Computed values

crystal  space group  case  observed  functional  remark  result
Pt₂Al₃  I4/mmm  on the lattice of Ru2Al3  -  DFT-LDA  -  calculated band gap 0.00 eV
Si₃C  C2/m  -  -  DFT (PBEsol)  -  volume 14.6 Å³/atom
HfZr₄Au  P4/mmm  -  -  r2SCAN+SOC  -  volume 22.0 Å³/atom
CdSb₂  P4₃2₁2  -  -  HSE06 hybrid DFT  -  volume 36.0 Å³/atom
Sn₇Si₃C₄  R3m  -  -  DFT (PBEsol)  -  calculated band gap 0.00 eV
GdCo₂Ge₂  I4/mmm  -  -  MACE-MPA-0 (machine-learned potential)  not the ground state  lowest optical phonon at the zone centre (negative if imaginary) 89.12 cm⁻¹
monoclinic wolframite ScNbO₄  -  -1% uniaxial strain along [001]  unstrained ScNbO4 (monoclinic wolframite-type, P2/c): band gap 4.8 eV (powder, UV-vis diffuse reflectance)  HISS  -  calculated smallest direct gap 6.171 eV; energy relative to the unstrained cell 0.861 meV/atom; uniaxial stress, positive in tension -2.402 GPa
Na₂HfTeO₆  R3̄  -  -  DFT (PBEsol)  -  calculated smallest direct gap 3.020 eV
Co₂RuSn  Fm3̄m  -  -  r2SCAN meta-GGA  -  density of states within about 0.2 eV of the Fermi level 0.576 states/eV per atom; mean Fermi velocity 4.783 10⁵ m/s; spin polarisation near the Fermi level -38.51 %; largest spin moment on one atom 1.755 μB
Na2MgHgF6  R3  -0.5% uniaxial strain along [1-100]  -  DFT-LDA  -  energy relative to the unstrained cell 0.057 meV/atom; uniaxial stress, positive in tension -0.290 GPa
CaCu₂Al₃  P6/mmm  -  -  HSE06 hybrid DFT  -  calculated band gap 0.00 eV
YTeH  P6̄m2  -3.6% uniaxial strain along [0001]  -  HSE06 hybrid DFT  -  calculated smallest direct gap 2.103 eV